Calculated properties

Calculations on BeTe4Zn3 (P-43m, no. 215) with r²SCAN+rVV10 yield a shear modulus of 28 GPa and a Young's modulus (Y) of 72 GPa.
Calculations on anti-PbCl2-type Rb2S with HSE06 hybrid DFT yield a calculated energy band gap of 3.0 eV.
Calculations on Fe4Mn (Fmmm, no. 69) with r2SCAN meta-GGA yield an enthalpy of formation of 0.1 eV per atom.
In the lab, Cu6Sn5 (C2/c) shows a bulk modulus of 84.4 GPa (ultrasonic pulse-echo). With r2SCAN meta-GGA, we obtain for eta′-Cu6Sn5 a bulk modulus K of 94 GPa.